DFT results

We ran r2SCAN on MgIn₂GeO₆ (R3) and found that its lattice constant a is 5.249 Å and its lattice constant c is 13.84 Å.
When a nitrogen dopant on a carbon site (site 5 of 7) in V₂Nb₃Ta₂C₇ (R3m) (dopant: N, 4.76%) is calculated with r2SCAN, the lattice constant a is 3.114 Å, the lattice constant c is 52.99 Å, the mean distance from the doped site to its 6 nearest neighbours is 2.275 Å and the change in volume per atom is 0.196 %.
When Zr₂Ir₃Ni₃ (Pmmm) is calculated with r2SCAN, the lattice constant a is 3.869 Å, the lattice constant b is 3.889 Å and the lattice constant c is 7.601 Å.
When InGaF6 (P-31c) is calculated with r2SCAN, the lattice constant a is 4.991 Å and the lattice constant c is 9.335 Å.
When Pb substituting for Al (5-fold site) in Ba2MgAl3Ge4 (C222) (1 in 9) is calculated with r2SCAN, the lattice constant a is 6.783 Å, the lattice constant b is 6.797 Å, the lattice constant c is 10.42 Å, the mean distance from the doped site to its 5 nearest neighbours is 2.920 Å and the change in volume per atom is 2.788 %.
We ran r2SCAN on a niobium dopant on a titanium site (next to 10 Au) in Ti₃Au₅ (P4/mmm) (dopant: Nb, 16.7%) and found that its lattice constant a is 3.445 Å, its lattice constant c is 11.53 Å, its mean distance from the doped site to its 10 nearest neighbours is 2.839 Å and its change in volume per atom is 0.830 %.
Experiment gives Co2FeAl (Fm-3m) a = 5.73 Å (bulk). When Co₂FeAl (Fm3̄m) is calculated with PBEsol, the lattice constant a is 5.627 Å.
We ran PBEsol on Gd₆MoO₁₂ (R3̄) and found that its lattice constant a is 9.811 Å and its lattice constant c is 9.412 Å.
We ran r2SCAN on FeCo₅Al₆ (Cmmm) and found that its lattice constant a is 3.994 Å, its lattice constant b is 11.98 Å, its lattice constant c is 5.652 Å, its density is 6.290 g/cm³, its mean distance to the nearest neighbour is 2.437 Å and its shortest distance between two atoms is 2.430 Å.
When LuCo3 (C2/m) is calculated with PBEsol, the lattice constant a is 8.384 Å, the lattice constant b is 4.840 Å and the lattice constant c is 8.394 Å.
We ran r2SCAN on an aluminum dopant on a cadmium site (site 1 of 5) in Cd₅ZnSe₆ (P1) (1 in every 10 substituted) and found that its lattice constant a is 4.262 Å, its lattice constant b is 7.006 Å, its lattice constant c is 11.33 Å, its mean distance from the doped site to its 4 nearest neighbours is 2.450 Å and its change in volume per atom is -0.297 %.
When Bi substituting for Sn (4-fold site) in Ca2Rh4Sn3Sb (C222) (1 in 9) is calculated with r2SCAN, the lattice constant a is 6.379 Å, the lattice constant b is 6.388 Å, the lattice constant c is 10.58 Å, the mean distance from the doped site to its 4 nearest neighbours is 2.685 Å and the change in volume per atom is 0.943 %.
When ScIrRh₆ (Fm3̄m) is calculated with r2SCAN, the lattice constant a is 7.683 Å.
We ran r2SCAN on a hafnium dopant on a zirconium site (13-fold site) in Zr₄MoIn₃ (P4/mmm) (1 in every 16 substituted) and found that its lattice constant a is 3.371 Å, its lattice constant c is 15.06 Å, its mean distance from the doped site to its 13 nearest neighbours is 3.090 Å and its change in volume per atom is -0.139 %.
When a tungsten dopant on a tin site in perovskite barium stannate (1 in every 8 substituted) is calculated with r2SCAN, the lattice constant a is 4.165 Å, the mean distance from the doped site to its 6 nearest neighbours is 1.949 Å and the change in volume per atom is 2.510 %.
When Ge substituting for Al (4-fold site) in PdAl4Si (R-3m) (1 in 16) is calculated with r2SCAN, the lattice constant a is 4.246 Å, the lattice constant c is 20.12 Å, the mean distance from the doped site to its 4 nearest neighbours is 2.593 Å and the change in volume per atom is 0.136 %.
When CrMn₂Pt (P4/mmm) is calculated with PBEsol (remark: doubtful), the lattice constant a is 3.699 Å and the lattice constant c is 3.605 Å.
When BaTiV₂O₈ (C2/m) is calculated with r2SCAN, the lattice constant a is 8.750 Å, the lattice constant b is 5.576 Å and the lattice constant c is 7.577 Å.
We ran r2SCAN on ordered Ti₂CGe₀.₅Sn₀.₅ (P6̄m2) and found that its lattice constant a is 3.128 Å, its lattice constant c is 13.29 Å, its density is 5.996 g/cm³, its mean distance to the nearest neighbour is 2.307 Å and its shortest distance between two atoms is 2.125 Å.
We ran r2SCAN on Ca₂AsI (P3m1) and found that its lattice constant a is 4.451 Å and its lattice constant c is 8.055 Å.
We ran r2SCAN on V₂W (I4/mmm) and found that its lattice constant a is 3.049 Å and its lattice constant c is 9.083 Å.
Experiment gives LaCo4B (P6/mmm) a = 5.172 Å (CeCo4B type, 298 K). We ran PBEsol on LaCo4B (P6/mmm) and found that its lattice constant a is 5.058 Å and its lattice constant c is 6.732 Å.
When a calcium dopant on a lanthanum site in KLaTi₂O₆ (Imm2) (1 in every 4 substituted) is calculated with r2SCAN, the lattice constant a is 5.515 Å, the lattice constant b is 7.782 Å, the lattice constant c is 5.526 Å, the mean distance from the doped site to its 12 nearest neighbours is 2.782 Å and the change in volume per atom is -0.365 %.
When PtPd2Cu (Cmcm) is calculated with r2SCAN, the lattice constant a is 7.637 Å, the lattice constant b is 7.759 Å, the lattice constant c is 3.851 Å, the density is 13.72 g/cm³, the mean distance to the nearest neighbour is 2.673 Å and the shortest distance between two atoms is 2.669 Å.
We ran r2SCAN on Cu₂ZnO₃ (Pmmn) and found that its lattice constant a is 3.940 Å, its lattice constant b is 9.477 Å, its lattice constant c is 3.265 Å, its density is 6.550 g/cm³, its mean distance to the nearest neighbour is 1.935 Å and its shortest distance between two atoms is 1.902 Å.
When HfPd₆Ag (P4/mmm) is calculated with r2SCAN, the lattice constant a is 3.975 Å and the lattice constant c is 7.939 Å.
When a zinc dopant on a nickel site in ZrNi₂Si₂ (I4/mmm) (1 in every 10 substituted) is calculated with r2SCAN, the lattice constant a is 3.746 Å, the lattice constant c is 9.768 Å, the mean distance from the doped site to its 4 nearest neighbours is 2.369 Å and the change in volume per atom is 1.077 %.
As measured, TmVO4 (I41/amd) has a = 7, c = 6.2 Å (diffraction). When TmVO4 (I41/amd) is calculated with PBEsol, the lattice constant a is 7.054 Å, the lattice constant c is 6.195 Å, the density is 6.117 g/cm³, the mean distance to the nearest neighbour is 1.799 Å and the shortest distance between two atoms is 1.706 Å.
We ran r2SCAN on a gallium dopant on a platinum site (next to 4 Al and 8 Pt) in ScPt₆Al (P4/mmm) (1 in every 24 substituted) and found that its lattice constant a is 3.967 Å, its lattice constant c is 7.741 Å, its mean distance from the doped site to its 12 nearest neighbours is 2.750 Å and its change in volume per atom is -0.059 %.
We ran r2SCAN on TlNiGaF₆ (P312) and found that its lattice constant a is 5.210 Å and its lattice constant c is 6.094 Å.
When a magnesium dopant on a zinc site (site 1 of 2) in Cd₄Zn₂STe₅ (P1) (1 in every 6 substituted) is calculated with r2SCAN, the lattice constant a is 4.459 Å, the lattice constant b is 8.929 Å, the lattice constant c is 9.992 Å, the mean distance from the doped site to its 4 nearest neighbours is 2.794 Å and the change in volume per atom is 0.954 %.
We ran r2SCAN on La₄Ag₃Cu (P4/mmm) and found that its lattice constant a is 3.762 Å and its lattice constant c is 15.17 Å.